DFT results

DFT (r2SCAN) gives ScNiCu in Cmcm a lattice constant a of 3.936 Å, a lattice constant b of 8.755 Å, a lattice constant c of 5.056 Å, a density of 6.375 g/cm³ and a mean distance to the nearest neighbour of 2.503 Å.
r2SCAN+D3(BJ) predicts that Zr₃SeS₅ in R3 has a lattice constant a of 6.390 Å, a lattice constant c of 17.76 Å, a density of 4.068 g/cm³ and a mean distance to the nearest neighbour of 2.575 Å.
DFT (r2SCAN) gives TaAl₂ in P6₂22 (at p = 10 GPa) a lattice constant a of 4.873 Å, a lattice constant c of 6.816 Å, a density of 8.350 g/cm³, a mean distance to the nearest neighbour of 2.664 Å and a mean distance from the Al site to its 10 nearest neighbours of 2.759 Å.
DFT (r2SCAN) gives YZn2Ge in P4/mmm a lattice constant a of 4.121 Å, a lattice constant c of 4.386 Å, a density of 6.517 g/cm³, a mean distance to the nearest neighbour of 2.914 Å, a shortest distance from Ge to its first shell of neighbours of 2.914 Å and a longest distance from Ge to its first shell of neighbours of 3.009 Å.
DFT (r2SCAN) predicts that Ti₃O in R3̄c has a lattice constant a of 5.132 Å, a lattice constant c of 14.30 Å, a density of 4.877 g/cm³ and a mean distance to the nearest neighbour of 2.065 Å.
DFT (r2SCAN) gives ZnSiN₂ (zinc silicon nitride) in R3m (at p = 10 GPa) a lattice constant a of 3.007 Å, a lattice constant c of 15.32 Å, a density of 5.045 g/cm³, a mean distance to the nearest neighbour of 1.754 Å, a shortest distance from N to its first shell of neighbours of 1.629 Å and a longest distance from N to its first shell of neighbours of 2.047 Å.
DFT (PBEsol) predicts that Cs₂H₂TeSe in P1 has a lattice constant a of 4.907 Å, a lattice constant b of 5.817 Å, a lattice constant c of 7.609 Å, a density of 3.719 g/cm³, a mean distance to the nearest neighbour of 2.168 Å and a mean distance from Te to its nearest neighbour of 1.678 Å.
DFT (r2SCAN) gives ordered Ge₀.₅Si₀.₅O₂ in Cmmm (at p = 6 GPa) a lattice constant a of 6.000 Å, a lattice constant b of 6.060 Å, a lattice constant c of 2.764 Å, a density of 5.443 g/cm³, a mean distance to the nearest neighbour of 1.791 Å and a shortest distance from Si to its first shell of neighbours of 1.775 Å.
DFT (r2SCAN) predicts that BaWSe₄ in I4₁/amd (-2% (001) biaxial strain) has a lattice constant a of 10.12 Å, a lattice constant c of 8.312 Å, a density of 4.976 g/cm³, a mean distance to the nearest neighbour of 2.470 Å, a shortest distance from Ba to its first shell of neighbours of 3.281 Å and a longest distance from Ba to its first shell of neighbours of 3.341 Å.
DFT (r2SCAN) gives CaHOF in R3m a lattice constant a of 3.576 Å, a lattice constant c of 14.83 Å, a density of 2.308 g/cm³, a mean distance to the nearest neighbour of 1.524 Å and a mean distance from Ca to its 6 nearest neighbours of 2.322 Å.
DFT (r2SCAN) predicts that ordered Sn₀.₂Si₀.₄Ge₀.₄ in Cm (at p = 0.5 GPa) has a lattice constant a of 13.45 Å, a lattice constant b of 4.052 Å, a lattice constant c of 9.931 Å, a density of 4.503 g/cm³, a mean distance to the nearest neighbour of 2.433 Å and a shortest distance from Si to its first shell of neighbours of 2.380 Å.
DFT (r2SCAN) predicts that NbAgCo3Ni in R3m has a lattice constant a of 4.700 Å, a lattice constant c of 11.99 Å, a density of 9.469 g/cm³, a mean distance to the nearest neighbour of 2.485 Å, a shortest distance from Ni to its first shell of neighbours of 2.408 Å and a longest distance from Ni to its first shell of neighbours of 2.424 Å.
When RbSrCO3F (P-6m2) is measured, a = 5.3, c = 4.79 Å. DFT (r2SCAN) gives RbSrCO₃F in P6̄m2 a lattice constant a of 5.291 Å, a lattice constant c of 4.794 Å, a density of 3.602 g/cm³ and a mean distance to the nearest neighbour of 1.847 Å.
DFT (r2SCAN) gives In₂Ga₂AsP₂Sb in P2 (-2% (100) biaxial strain) a lattice constant a of 5.990 Å, a lattice constant b of 5.813 Å, a lattice constant c of 5.772 Å, a density of 5.186 g/cm³, a mean distance to the nearest neighbour of 2.476 Å and a shortest distance from In to its first shell of neighbours of 2.556 Å.
rVV10 predicts that VSeCl in P2₁/m (remark: doubtful: the run may have ended in a false, metastable or unconverged electronic or spin state) has a lattice constant a of 6.307 Å, a lattice constant b of 3.316 Å, a lattice constant c of 5.896 Å, a density of 4.460 g/cm³, a mean distance to the nearest neighbour of 2.459 Å and a mean distance from Cl to its 3 nearest neighbours of 2.543 Å.
hybrid DFT (HSE06) gives InGa₂AlAs₄ in Amm2 a lattice constant a of 4.092 Å, a lattice constant b of 8.184 Å, a lattice constant c of 11.60 Å, a density of 4.968 g/cm³, a mean distance to the nearest neighbour of 2.480 Å and a shortest distance from Ga to its first shell of neighbours of 2.446 Å.
DFT (r2SCAN) gives PbSnSSe in R3m a lattice constant a of 4.241 Å, a lattice constant c of 20.78 Å, a density of 6.724 g/cm³, a mean distance to the nearest neighbour of 2.964 Å, a shortest distance from Pb to its first shell of neighbours of 2.995 Å and a longest distance from Pb to its first shell of neighbours of 3.071 Å.
Experiment gives MnCo2Si (Fm-3m) a = 5.654 Å. DFT (r2SCAN) gives Heusler MnCo₂Si in Fm3̄m a lattice constant a of 5.584 Å, a density of 7.663 g/cm³ and a mean distance to the nearest neighbour of 2.418 Å.
DFT (r2SCAN) predicts that CaPt₃Si in I4mm has a lattice constant a of 4.053 Å, a lattice constant c of 10.83 Å, a density of 12.20 g/cm³ and a mean distance to the nearest neighbour of 2.447 Å.
hybrid DFT (HSE06) predicts that SrMg₂H₆ in P3̄1m has a lattice constant a of 5.139 Å, a lattice constant c of 5.129 Å, a density of 2.014 g/cm³, a mean distance to the nearest neighbour of 2.000 Å, a shortest distance from Sr to its first shell of neighbours of 2.426 Å and a longest distance from Sr to its first shell of neighbours of 2.426 Å.
hybrid DFT (HSE06) gives RbCl₂ in I4/mmm a lattice constant a of 4.628 Å, a lattice constant c of 21.68 Å, a density of 2.237 g/cm³ and a mean distance to the nearest neighbour of 2.744 Å.
DFT (r2SCAN) predicts that MgNi₃S₄ in P4̄3m has a lattice constant a of 5.157 Å, a density of 3.978 g/cm³, a mean distance to the nearest neighbour of 2.273 Å, a shortest distance from Mg to its first shell of neighbours of 2.325 Å and a longest distance from Mg to its first shell of neighbours of 2.579 Å.
DFT (PBEsol) predicts that Pb₃Sn₃S₄Se₂ in P3m1 has a lattice constant a of 4.160 Å, a lattice constant c of 20.41 Å, a density of 6.862 g/cm³ and a mean distance to the nearest neighbour of 2.919 Å.
In experiments on Mg2SiO4 (forsterite, Pnma), the density is 3.2 g/cm³ (specific gravity). DFT (r2SCAN) gives Mg₂SiO₄ (dimagnesium silicate) in Cmc2₁ a lattice constant a of 2.764 Å, a lattice constant b of 9.376 Å, a lattice constant c of 9.365 Å, a density of 3.850 g/cm³, a mean distance to the nearest neighbour of 1.846 Å and a shortest distance from Si to its first shell of neighbours of 1.711 Å.
hybrid DFT (HSE06) predicts that CdIn₂SiN₄ in I4̄2m has a lattice constant a of 4.902 Å, a lattice constant c of 8.993 Å, a density of 6.548 g/cm³, a mean distance to the nearest neighbour of 1.919 Å, a shortest distance from N to its first shell of neighbours of 1.757 Å and a longest distance from N to its first shell of neighbours of 1.757 Å.
DFT (r2SCAN) predicts that MgZnCd₂Te₄ in Cm (+3% (010) biaxial strain) has a lattice constant a of 15.53 Å, a lattice constant b of 4.427 Å, a lattice constant c of 8.108 Å, a density of 4.989 g/cm³, a mean distance to the nearest neighbour of 2.773 Å and a shortest distance from Cd to its first shell of neighbours of 2.842 Å.
DFT (r2SCAN) gives Ba₂Sr₃Pt in C2/m a lattice constant a of 7.482 Å, a lattice constant b of 22.65 Å, a lattice constant c of 4.491 Å, a density of 3.996 g/cm³, a mean distance to the nearest neighbour of 3.483 Å and a mean distance from Pt to its 6 nearest neighbours of 3.008 Å.
r2SCAN+rVV10 predicts that WMoSe4 in P-6m2 has a lattice constant a of 3.305 Å, a lattice constant c of 13.12 Å, a density of 7.973 g/cm³, a mean distance to the nearest neighbour of 2.529 Å and a mean distance from Se to its 3 nearest neighbours of 2.529 Å.
In experiments on unstrained ZnS (wurtzite 2H, P63mc), the density is 4.09 g/cm³ (X-ray density). In experiments on unstrained ZnS (wurtzite, P63mc), a = 3.82, c = 6.25 Å. DFT (r2SCAN) predicts that wurtzite ZnS in P63mc (-3% uniaxial strain along [1-100]) has a lattice constant a of 3.732 Å, a lattice constant c of 6.271 Å, a density of 4.189 g/cm³, a mean distance to the nearest neighbour of 2.316 Å, a shortest distance from S to its first shell of neighbours of 2.316 Å and a longest distance from S to its first shell of neighbours of 2.330 Å.
DFT (r2SCAN) gives In₄AuSb₅ in Imm2 a lattice constant a of 4.617 Å, a lattice constant b of 23.06 Å, a lattice constant c of 6.377 Å, a density of 6.188 g/cm³, a mean distance to the nearest neighbour of 2.771 Å and a mean distance from Sb to its 4 nearest neighbours of 2.807 Å.
DFT (r2SCAN) gives Pt2IBr3 in P1 (-3% biaxial strain in the (001) plane) a lattice constant a of 6.159 Å, a lattice constant b of 6.538 Å, a lattice constant c of 9.098 Å, a density of 7.022 g/cm³, a mean distance to the nearest neighbour of 2.468 Å and a shortest distance from I to its first shell of neighbours of 2.565 Å.
DFT (r2SCAN) predicts that Ba₂NiAuAs₂ in P6̄m2 has a lattice constant a of 4.362 Å, a lattice constant c of 9.460 Å, a density of 7.245 g/cm³ and a mean distance to the nearest neighbour of 2.806 Å.